Simulation summary

GGA-PBEsol run on SbBN2 in P3m1, #156, P = 4 GPa finished: density of electronic states g(E) within roughly 0.2 eV on either side of the Fermi level = 0.217 states/eV per atom, Fermi velocity averaged over the Fermi surface = 4.961 10⁵ m/s
GGA-PBEsol run on CaMgCuO3 in Imm2, #44 finished: density of electronic states g(E) within roughly 0.2 eV on either side of the Fermi level = 0.118 states/eV per atom
LDA (VWN) run on chromium phosphide in P6_3/mmc, #194 finished: density of electronic states g(E) within roughly 0.2 eV on either side of the Fermi level = 0.607 states/eV per atom, Fermi velocity averaged over the Fermi surface = 3.557 10⁵ m/s
GGA-PBE run on La2CoSiO6 in P4/mmm finished: density of electronic states g(E) within roughly 0.2 eV on either side of the Fermi level = 0.204 states/eV per atom, spin polarization near the Fermi level = -72.82 %, largest single-site spin moment (m_max) = 1.223 μ_B
WC run on Pt2STe, sheet, -1% uniaxial strain along a shortest lattice vector finished: density of electronic states g(E) within roughly 0.2 eV on either side of the Fermi level = 0.555 states/eV per atom
AM05 run on ordered Mg0.5Cd0.5 in Pm-3m, #221 finished: density of electronic states g(E) within roughly 0.2 eV on either side of the Fermi level = 0.343 states/eV per atom
vdW-DF-cx run on LuIn3 in Pm-3m, #221 finished: density of electronic states g(E) within roughly 0.2 eV on either side of the Fermi level = 0.422 states/eV per atom
GGA-PBE run on NbSeTe in P-3m1, #164 finished: density of electronic states g(E) within roughly 0.2 eV on either side of the Fermi level = 0.993 states/eV per atom
GGA-PBEsol run on Ni3Ta in I4/mmm, #139, in the Ni3Fe lattice finished: density of electronic states g(E) within roughly 0.2 eV on either side of the Fermi level = 0.338 states/eV per atom, Fermi velocity averaged over the Fermi surface = 4.800 10⁵ m/s, largest single-site spin moment (m_max) = 0.000 μ_B
GGA-PBEsol run on LiCu in R-3m, #166 finished: density of electronic states g(E) within roughly 0.2 eV on either side of the Fermi level = 0.332 states/eV per atom
LDA run on Ga2NAs in R3m, #160 finished: density of electronic states g(E) within roughly 0.2 eV on either side of the Fermi level = 0.147 states/eV per atom
GGA-PBE run on platinum finished: density of electronic states g(E) within roughly 0.2 eV on either side of the Fermi level = 1.893 states/eV per atom, Fermi velocity averaged over the Fermi surface = 4.003 10⁵ m/s, Hill shear modulus = 55.66 GPa, Young's modulus E in the Hill approximation = 155.3 GPa, elastic stiffness coefficient c11 = 302.6 GPa, elastic stiffness coefficient c12 = 217.6 GPa [measured: shear modulus 64 GPa (approximate, depends on sample preparation), Young's modulus 168 GPa (fcc), C11 348.7 GPa (single crystal, 300 K, inelastic X-ray scattering), C12 250.7 GPa (fcc, 298 K)]
GGA-PBE run on zirconium nitride in P6_3/mmc, #194 finished: density of electronic states g(E) within roughly 0.2 eV on either side of the Fermi level = 0.311 states/eV per atom
GGA-PBE run on CeTi in R-3m, #166 finished: density of electronic states g(E) within roughly 0.2 eV on either side of the Fermi level = 2.523 states/eV per atom, Fermi velocity averaged over the Fermi surface = 2.416 10⁵ m/s
PBE+D3(BJ) run on TaMoS4 in P-6m2, #187, +2% (0001) biaxial strain, out-of-plane dimension fixed finished: density of electronic states g(E) within roughly 0.2 eV on either side of the Fermi level = 0.399 states/eV per atom, energy relative to the unstrained structure = 11.17 meV atom⁻¹, average in-plane stress (tensile positive) = 5.055 GPa
PW91 run on Mo2ReS3Se3, 2D sheet finished: density of electronic states g(E) within roughly 0.2 eV on either side of the Fermi level = 0.432 states/eV per atom